At the DFT (PBEsol) level, Sc4ZrAg (P4/mmm) (+2.4% biaxial strain in the (001) plane) shows a volume of 22.4 Å3/atom.
According to r2SCAN meta-GGA, Cu5CoPd3Pt intermetallic (Pmm2, #25) has a volume of 13.0 Å3/atom.
At the MACE-MPA-0 (machine-learned potential) level, Y4AlSiNO8 (P21/c) shows a volume of 13.8 Å3/atom. Experiment gives it a volume of 13.43 Å³/atom (300 K, diffraction).
According to r2SCAN meta-GGA, WSe3O12 (C2, #5) (+1% uniaxial strain along [001]) has a volume of 9.8 Å3/atom.
According to DFT (PBEsol), Au8In intermetallic (I4/mmm, #139) (-1.5% uniaxial strain along [110]) has a volume of 17.4 Å3/atom.
According to WC, CaTcF6 (Fm-3m) has a volume of 17.8 Å3/atom.
According to PET-OMat-S (machine-learned potential), UCo5Si3 (P4/mmm) has a volume of 12.8 Å3/atom.
According to PET-MAD-S 1.6 (machine-learned potential), Cu2InGa4 intermetallic (C2/m, #12) has a volume of 17.1 Å3/atom.
According to DFT (PBEsol), Zr4Cu intermetallic (C2/m, #12) has a volume of 20.0 Å3/atom.
At the rev-vdW-DF2 level, MoZrSnSe6 (molybdenum zirconium tin selenide) (P312, #149) shows a volume of 24.1 Å3/atom.
According to r2SCAN meta-GGA, Ga2GeTe (Fdd2, #43) (I-42d order) has a volume of 26.5 Å3/atom.
According to HSE06 hybrid DFT, BaFePtP2 (barium iron platinum phosphide) (F222, #22) has a volume of 20.3 Å3/atom.
At the DFT (PBEsol) level, Ga5N4P (I-4m2, #119) shows a volume of 12.8 Å3/atom.
At the HSE06 hybrid DFT level, R-Nb2O5 (+2.4% uniaxial strain along [001]) shows a volume of 14.1 Å3/atom. In the lab, unstrained Nb2O5 (C2/m) shows a volume of 14.64 Å³/atom (diffraction).
According to AM05, FeBi3O7 (iron bismuth oxide) (C2221, #20) (remark: not the ground state) has a volume of 13.8 Å3/atom.
At the r2SCAN meta-GGA level, Ruddlesden-Popper Sr2SnO4 (I4/mmm, #139) (at 6 GPa) shows a volume of 14.3 Å3/atom.
According to MACE-MPA-0 (machine-learned potential), Cu3ZnAl2 intermetallic (Imma, #74) has a volume of 13.1 Å3/atom.
At the MS-B86bl level, Ga4Bi3Sb (gallium bismuth antimonide) (I4mm, #107) shows a volume of 25.9 Å3/atom.
According to MACE-MPA-0 (machine-learned potential), Cu6TaVTe8 (copper tantalum vanadium telluride) (P-4m2, #115) has a volume of 27.0 Å3/atom.
According to r2SCAN-L, Sb2S2Te (I4/mmm, #139) has a volume of 25.8 Å3/atom.
At the r2SCAN meta-GGA level, HfN (hafnium nitride) (P63/mmc, #194) (-1.5% uniaxial strain along [0001]) shows a volume of 11.5 Å3/atom. As measured, unstrained HfN (Fm-3m) has a volume of 11.53 Å³/atom (diffraction).
According to mBEEF, LuHfN2 (lutetium hafnium nitride) (R-3m, #166) has a volume of 12.3 Å3/atom.
According to SevenNet-0 (machine-learned potential), VCu8 (I4/mmm) (remark: not the ground state) has a volume of 12.0 Å3/atom.
At the r2SCAN meta-GGA level, V5Au7 (C2/m) shows a volume of 16.3 Å3/atom.
According to rigid-ion Morse (force field), BaAl2ZrO6 (barium aluminum zirconium oxide) (R32, #155) (at 12 GPa) has a volume of 10.3 Å3/atom.
At the r2SCAN meta-GGA level, cubic CsPbCl3 (Pm-3m, #221) (+2% uniaxial strain along [110]) shows a volume of 36.7 Å3/atom. When unstrained CsPbCl3 (Pm-3m) is measured, the volume is 35.22 Å³/atom (diffraction).
According to rVV10, GaSeS (P-1) has a volume of 23.9 Å3/atom.
At the r2SCAN meta-GGA level, Sc2Y2GaP5 (scandium yttrium gallium phosphide) (R-3m, #166) shows a volume of 20.1 Å3/atom.
At the DFT (PBEsol) level, Mo4Co3Ir intermetallic (Pmm2, #25) (at 4 GPa) shows a volume of 12.9 Å3/atom.
At the HSE06 hybrid DFT level, Ta2W2Ir intermetallic (I4/mmm, #139) shows a volume of 16.3 Å3/atom.
At the DFT (PBEsol) level, SrWF6 (strontium tungsten fluoride) (P312, #149) shows a volume of 17.1 Å3/atom.
According to r2SCAN meta-GGA, LuCo intermetallic (R-3m, #166) has a volume of 18.8 Å3/atom.